Computed values

Within GGA-PBEsol, monoclinic Al3P2As (Cm, no. 8) (remark: doubtful) is found to have a m_e* of 0.32 m_0.
orthorhombic Si2CGe (Pmn21, no. 31) was studied in PET-OMAD-S (machine-learned potential), where its average volume per atom equals 15 Å3/atom.
Within PBE+D3(BJ), epsilon-GaSe is found to have an average volume per atom of 24 Å3/atom. Experimentally, it has a volume of 24.14 Å³/atom (diffraction).
CdZnF4 (Cmmm) was studied in GGA-PBEsol, where its calculated VBM–CBM gap equals 2.9 eV.
zinc-blende GeC was studied in revTPSS (remark: doubtful: it includes the strain energy of another functional's geometry), where its total-energy difference E − E_P3m1 equals 0.84 meV atom⁻¹.
Within r2SCAN meta-GGA, tetragonal NbLaO4 (P-4m2, no. 115) (on the lattice of LuNbO4) is found to have a calculated VBM–CBM gap of 1.4 eV. In the lab, unstrained NbLaO4 (monoclinic fergusonite, C2/c) shows a band gap of 4.35 eV (powder, UV-vis diffuse reflectance).
orthorhombic Zn3PAs (Cmme, no. 67) was studied in r2SCAN meta-GGA, where its average volume per atom equals 19 Å3/atom.
Within GGA-PBEsol, monoclinic HgCd5S3Se3 (Cm, no. 8) (+2% biaxial strain in the (001) plane) is found to have an average volume per atom of 27 Å3/atom.